DFT results

DFT-r2SCAN gives HfTi2Sb (hafnium titanium antimonide) [I-4, tetragonal] a formation enthalpy of -0.4 eV per atom.

r²SCAN+rVV10 gives ScMgH4 (scandium magnesium hydride) [P4/mmm, tetragonal] a formation enthalpy of -0.5 eV per atom.

DFT-PBEsol predicts that niobium diboride [I41/amd, tetragonal] has a formation enthalpy of -0.8 eV per atom. As measured, NbB2 (P6/mmm) has a formation enthalpy of -251 kJ/mol (298 K).

r²SCAN+rVV10 predicts that TaMoTe4 (tantalum molybdenum telluride) [Pm, monoclinic] has a formation enthalpy of -0.3 eV per atom.

r²SCAN+rVV10 predicts that NbSnSb (niobium tin antimonide) [Fmmm, orthorhombic] has a formation enthalpy of -0.2 eV per atom.

DFT-r2SCAN predicts that GdMn2H6 (gadolinium manganese hydride) [F-43m, cubic] has a formation enthalpy of -0.4 eV per atom.

r²SCAN+rVV10 predicts that CsBi2ClF6 [Amm2, orthorhombic] has a formation enthalpy of -2.6 eV per atom.

DFT-r2SCAN predicts that NaPtH2 [P4/mmm] has a formation enthalpy of -0.3 eV per atom.

DFT-r2SCAN predicts that NaGaAl [P4/nmm] has a formation enthalpy of -0.1 eV per atom.

DFT-r2SCAN gives La7Pt3 intermetallic [P63mc, hexagonal] a formation enthalpy of -0.8 eV per atom.

DFT-r2SCAN predicts that Ba2BiO4 (barium bismuth oxide) [I4/mmm, tetragonal] has a formation enthalpy of -2.2 eV per atom.

DFT-r2SCAN predicts that SrNiBN [P4/nmm, tetragonal] has a formation enthalpy of -0.8 eV per atom.

DFT-HSE06 predicts that cubic perovskite potassium tantalate has a formation enthalpy of -2.7 eV per atom. Experiment gives KTaO3 (Pm-3m) a formation enthalpy of -1408 kJ/mol (perovskite, powder, calorimetry).

DFT-r2SCAN gives CaBi2O4 (calcium bismuth oxide) [I4/mmm, tetragonal] a formation enthalpy of -1.8 eV per atom.

DFT-r2SCAN predicts that K2Cd2SnP [P4/nmm] has a formation enthalpy of -0.3 eV per atom.

DFT-r2SCAN gives Cs2Ti3O7 [P-421m] a formation enthalpy of -3.0 eV per atom.